{"formula": "Sc5BiTe4", "sg": "Immm", "xc": "EV93", "density of states within about 0.2 eV of the Fermi level [states/eV per atom]": 0.697}
{"formula": "Ca3SiO", "sg": "Pm-3m", "case": "As substituting for Si, 1 in 7", "xc": "r2SCAN+D3(BJ)-ATM", "calculated widest gap near the Fermi level [eV]": 0.270, "calculated gap between filled and empty levels [eV]": 0.000, "lab value": "undoped Ca3SiO (Pnma): band gap 0.87 eV (powder, diffuse reflectance)"}
{"formula": "ScZnRhO4", "sg": "Imma", "case": "neutral zinc vacancy defect, 28 atoms/cell", "xc": "DFT-r2SCAN", "mean outward shift of the defect site's first shell of neighbours [Å]": 0.114, "largest shift of a host atom [Å]": 0.138}
{"formula": "TiCoSn(10-10) surface", "sg": "P63/mmc", "case": "thickness t = 11.4 Å", "xc": "DFT-HSE06", "remark": "doubtful: it includes the strain energy of another functional's geometry", "surface energy [J/m2]": 2.01}
{"formula": "Nb4O5", "sg": "P42/nmc", "case": "iron atom occupying a niobium lattice site, on 1 of 16 sublattice sites", "xc": "mBEEF", "remark": "doubtful: the cells may be in different spin or electronic states, so their differences needn't come from the stated change", "density of states within about 0.4 eV of the Fermi level [states/eV per atom]": 0.273}
{"formula": "Bi2MoO6", "sg": "P42/mnm", "case": "Nb substituting for Mo, 1 in 4", "xc": "optB88-vdW", "remark": "doubtful: it includes the strain energy of another functional's geometry", "substitution energy [eV]": -1.50}
{"formula": "Sc5Te3", "sg": "P-31m", "case": "lutetium atom occupying a scandium lattice site (5-fold site), on 1 of 30 sublattice sites", "xc": "DFT-PBEsol", "substitution energy [eV]": 0.13}
{"formula": "MgRhGa", "sg": "P31m", "case": "neutral Rh vacancy (next to 6 Ga and 3 Mg), 27-atom cell, from the pure elements", "xc": "DFT-PBEsol", "formation energy [eV]": 1.43}